Task: estimate the r2SCAN result for WMo$_{2}$C$_{3}$ (space group P$\bar{6}$m2) ([1$\bar{1}$00] axis strained uniaxially by -1%).
Answer: D(E) averaged from about 0.2 eV below to about 0.2 eV above E$_{F}$ 0.182 states/eV per atom, strain-induced change in total energy 1.953 meV/atom and uniaxial stress (+ tensile, − compressive) -6.005 GPa

In the lab, Li2O (Fm-3m) shows a highest zone-centre phonon of 520 cm⁻¹ (antifluorite, powder, Raman spectroscopy).
Q: What does PBE+D3 give for antifluorite lithia (remark: without LO-TO splitting)?
A: The ω$_{max}$(Γ) is 551 1/cm.

When HfO2 (phase not stated) is measured, the formation enthalpy is -1145 kJ/mol (298 K).
Task: estimate the SCAN result for hafnium dioxide (space group P4$_{2}$/nmc).
Answer: formation energy -3.88 eV/atom

Task: estimate the PBEsol result for Ca$_{2}$TiSnO$_{6}$ (space group Pmm2) (at p = 4 GPa).
Answer: a 3.895 angstrom, lattice parameter b 7.753 angstrom, unit cell dimension c 4.029 angstrom, mass density 4.678 g/cc, average nearest-neighbour interatomic distance 2.006 angstrom and minimum first-shell distance around O 1.799 angstrom

Task: estimate the r2SCAN+rVV10 result for Sn$_{3}$SO$_{6}$ (space group Cmcm) (lattice fixed to that of Pb$_{3}$SO$_{6}$) (remark: doubtful).
Answer: direction-averaged hole mass m$_{h}$ (harmonic mean) 4.680 m0

Task: estimate the PBE result for B2 nickel monoaluminide.
Answer: longitudinal sound speed in the polycrystalline material 6.590 km s⁻¹, transverse wave speed c$_{T}$ in a polycrystalline solid 3.496 km s⁻¹ and θ$_{D}$ from the mean sound velocity 506.6 K

Experiment gives MgTiO3 (R-3) a highest zone-centre phonon of 714 cm⁻¹ (powder, 293 K, Raman spectroscopy).
Task: estimate the MACE-MPA-0 (machine-learned potential) result for magnesium metatitanate (space group Pm$\bar{3}$m) (remark: without LO-TO splitting).
Answer: ω$_{max}$(Γ) 615 1/cm

Q: What does PBEsol give for HfTaO$_{4}$ (space group P2$_{1}$/c) (remark: doubtful)?
A: The D(E) averaged from about 0.4 eV below to about 0.4 eV above E$_{F}$ is 0.449 states/eV per atom.

Task: estimate the LAK result for InScAl$_{2}$O$_{6}$ (space group Cm) (remark: doubtful: it includes the strain energy of another functional's geometry).
Answer: formation energy -2.98 eV/atom

Q: What does Stillinger-Weber (force field) give for CdZn$_{3}$Se$_{3}$Te (space group Cm) ([010] axis strained uniaxially by -1.2%)?
A: The atomic volume is 25.2 Å^3/atom.

Task: estimate the PBEsol result for YLuAl2O6 (space group P-3m1).
Answer: frequency of the lowest Γ-point optical mode (negative values denote imaginary frequencies) 94.30 1/cm

Task: estimate the SevenNet-0 (machine-learned potential) result for Hf$_{2}$ZrTiN$_{4}$ (space group R3m) ([11$\bar{2}$0] axis strained uniaxially by +1%).
Answer: atomic volume 11.3 Å^3/atom